## Pd5Ni4 (Immm), (011)-oriented surface
RPBE results
Ead of H using RPBE: -0.26 eV
energy of adsorption of CO (GGA-RPBE): -1.37 eV
relative adsorption energy Ead(H) − Ead(CO) at the RPBE level: 1.11 eV

## Al4Ba3Sb2Si4O22 (P-3)
r2SCAN meta-GGA results
calculated VBM–CBM gap: 4.08 eV

## Cd14TiTe16 (P-42m)
r2SCAN meta-GGA results
modulus of rigidity: 13 GPa
Young's modulus: 34 GPa

## CaSb2Te4 (R-3m)
r2SCAN+rVV10 results
bulk modulus: 32 GPa

## Mo11Hf3Y68La2O144 (P1)
Slack's formula on r2SCAN's elastic constants results
phonon thermal conductivity at T = 300 K (Slack model): 1.1 W m⁻¹ K⁻¹

## barium iron tantalate (Fm-3m), (111)-oriented surface
r2SCAN+U results
surface energy σ: 1.36 J m⁻²

## LaLuB2O6 (P-1)
r2SCAN meta-GGA results
cell volume per atom: 11.9 Å³ per atom

## Bi2Cu2Nb3 (P4/mmm)
r2SCAN meta-GGA results
cell volume per atom: 21.2 Å³ per atom

## Ag7V8O24 (C2)
r2SCAN meta-GGA results
remark: the magnetic order is undecided
max. atomic moment: 0.12 μ_B
magnetization: 0.02 T
spin polarization ratio at the Fermi energy (absolute value): 87 %
lowest energy among non-FM spin configurations, referenced to FM: 3 meV per magnetic atom

## InAlP2 (P41212), (101) surface
r2SCAN+rVV10 results
surface energy σ: 0.88 J m⁻²

## BaSrF4 (P4/mmm)
a hybrid's calculation of manganese's light (HSE06 ΔSCF on r2SCAN+U's structure, scaled to measurement) results
photon energy of Mn(II) emission: 2.39 eV

## Zr3Si3TeSe2 (Cmm2)
r2SCAN+rVV10 results
ΔEf: -1.11 eV atom⁻¹

## Mo2SbAs3Te4 (P3m1)
HSE06+D3 results
ΔEf: -0.13 eV atom⁻¹

## TiGe2O6 (Pnnm)
r2SCAN meta-GGA results
cell volume per atom: 9.7 Å³ per atom

## RuNb3 (Fm-3m), hydrogen interstitial (H(i))
BEEF-vdW results
change in total magnetization of the cell upon insertion of one H atom: 0.00 μ_B

## W2HgSe2S2 (R-3m)
HSE06 hybrid DFT results
calculated VBM–CBM gap: 0.84 eV

## nickel orthotellurate (Ia-3)
r2SCAN+U results
max. atomic moment: 1.69 μ_B
magnetization: 0.00 T
lowest energy among non-FM spin configurations, referenced to FM: -4 meV per magnetic atom
measured: Ni3TeO6 (R3): ordered moment = 2.03 μB (for Ni, neutron powder diffraction)

## Ir2Mn (I4/mmm)
r2SCAN meta-GGA results
net magnetization: 0.00 Bohr magnetons per atom

## Be7Zn7CuTlS16 (R3m)
r2SCAN meta-GGA results
net magnetization: 0.00 Bohr magnetons per atom

## SnRu2Dy2 (Immm), (001)-oriented surface
r2SCAN meta-GGA results
remark: on (001), next to Dy and Ru
EFS(N2 dissociation, adjacent fragments, r²SCAN): -3.17 eV

## BiHf2 (C2/m), neutral hafnium vacancy (V(Hf))
r2SCAN meta-GGA results
ΔM_tot per vacancy: 0.00 μ_B

## Na3Cs6F2 (P4/mbm)
r2SCAN+rVV10 results
ΔEf: -0.92 eV atom⁻¹

## AgK2P (Cmcm)
r2SCAN+rVV10 results
crystal density: 3.29 g/cm³
energy relative to competing phases: -45 meV atom⁻¹
crystal binding energy relative to isolated atoms: 2.58 eV atom⁻¹

## NiAs-type nickel(II) telluride
r2SCAN meta-GGA results
cell volume per atom: 18.3 Å³ per atom
measured: volume = 18.15 Å³/atom (diffraction)

## Ta4Cu2NaO12 (Immm), neutral oxygen vacancy (V(O)), O-rich growth conditions
r2SCAN meta-GGA results
E_form: 4.49 eV

## Al2GaN3 (Cc), (010)-oriented surface
r2SCAN meta-GGA results
surface energy σ: 2.22 J m⁻²

## VFeSi2O6 (P21/c)
r2SCAN+U results
max. atomic moment: 3.37 μ_B
magnetization: 0.00 T
lowest energy among non-FM spin configurations, referenced to FM: -75 meV per magnetic atom

## Mo3TiC3 (Pmma), (100)-oriented surface
r2SCAN meta-GGA results
remark: on (100)
dissociative adsorption barrier of gas-phase H2O (r2SCAN): 0.00 eV

## AlGe2AsO8 (C2/c)
r2SCAN+rVV10 results
DOS effective mass of electrons mde: 0.32 m₀
hole density-of-states effective mass: 3.77 m₀
closest approach in energy of the next band to the lowest conduction band in the vicinity of the CBM: 2.09 eV
lightest principal electron mass: 0.31 m₀
largest principal value of the conduction-band effective mass tensor: 0.35 m₀
energy separation between the CBM and the opposite-spin conduction band edge: 0.00 eV

## Mn3WB4 (Pm)
r2SCAN meta-GGA results
crystal density: 8.98 g/cm³
energy relative to competing phases: 16 meV atom⁻¹
crystal binding energy relative to isolated atoms: 5.74 eV atom⁻¹
density of states at the Fermi level: 0.23 per eV per atom

## Ru6Dy2CsGe4As2 (I4/mmm)
r2SCAN meta-GGA results
average surface energy γ_avg of the Wulff particle: 0.71 J m⁻²
percentage area of the main crystallographic form in the equilibrium habit: 68 %
equilibrium crystal shape (ECS) flatness: 4.56
elongation of the equilibrium morphology: 1
particle sphericity from the Wulff construction: 0.65
formation energy of a 5 nm nanoparticle: -0.484 eV atom⁻¹

## Zr3Mg2N5 (C2/m), (301)-oriented surface
r2SCAN meta-GGA results
surface energy σ: 1.34 J m⁻²